| compound | space group | case | functional | result | observed |
|---|---|---|---|---|---|
| CaPd2Cd | Cmcm | - | DFT-r2SCAN | incompressibility 81 GPa | - |
| CrNbO4 | Cmmm | start: HSE06 | DFT (HSE06) | bandgap of the HSE06 calculation used as input to G0W0 2.18 eV | - |
| tetragonal BiOBr | P4/nmm | - | DFT-HSE06 | calculated band gap 3.1 eV | band gap = 2.92 eV (experimental value quoted from Springer Materials) |
| rock-salt NaCl | Fm-3m | - | DFT-PBE | calculated band gap 5.0 eV | band gap = 8.5 eV (rock-salt, approximate) |
| KLa2Te2 | P4/nmm | - | DFT-r2SCAN | maximum on-site magnetic moment 0.03 μ_B; magnetisation μ0M 0.02 T; magnitude of the spin polarisation of the Fermi-level density of states 6 %; E(lowest non-FM order) − E(FM) 8 meV per magnetic atom | - |
| BeB4 | Pnnm | - | DFT-PBE | volume per atom 7 Å3/atom | - |
| La2SeS2 | Pnma | - | DFT-HSE06 | magnetization M 0.0 μ_B/atom | - |
| Li5CuS3 | I-4m2 | - | DFT-r2SCAN | theoretical density 2.41 g/cm³; energy relative to the most stable decomposition products 13 meV/atom; E_coh 3.58 eV/atom | - |
| T′-La2CuO4 | - | - | DFT-PBE | magnetization M 0.0 μ_B/atom | - |
| KBa2Ta3O10 | Amm2 | - | DFT-HSE06 | calculated direct band gap 3.98 eV; theoretical density 7.36 g/cm³ | - |
| CdI2-type MgCl2 | - | - | vdW-DF3-opt2 | heat of formation -2.1 eV/atom | MgCl2 (R-3m): formation enthalpy = -641.7 kJ/mol (298 K, reviewed thermochemical data) |
| Sr4Cu2Fe2O9 | P4/mmm | - | r2SCAN+rVV10 | heat of formation -2.2 eV/atom | - |
| h-GaTe | - | - | DFT-HSE06 | calculated band gap 0.9 eV | GaTe (P63/mmc): smallest direct gap = 1.45 eV (film, optical transmission) |
| Sc4I3Cl3 | Cm | - | DFT-HSE06 | calculated band gap 0.9 eV | - |
| TaIr3 | P6_3/mmc | - | DFT-r2SCAN | theoretical density 21.24 g/cm³; energy relative to the most stable decomposition products 15 meV/atom; E_coh 8.07 eV/atom; DOS at the Fermi level 0.33 per eV per atom | TaIr3 (Pm-3m): density = 20.6 g/cm³ (approximate) |
| TiRuF8 | P2_1/c | - | r2SCAN+U | maximum altermagnetic splitting ΔE_max 0.17 eV; average altermagnetic spin splitting 0.026 eV; energy of the lowest non-altermagnetic order relative to the lowest altermagnetic order 0.0 meV per magnetic atom | - |